DFT results

[PET-OMat-S (machine-learned potential)] hexagonal GaInO₃ [P6₃/mmc], under 3 GPa: average volume per atom = 12 Å3/atom [expt.: GaInO3 (P63/mmc) at ambient pressure: volume = 11.42 Å³/atom (diffraction)]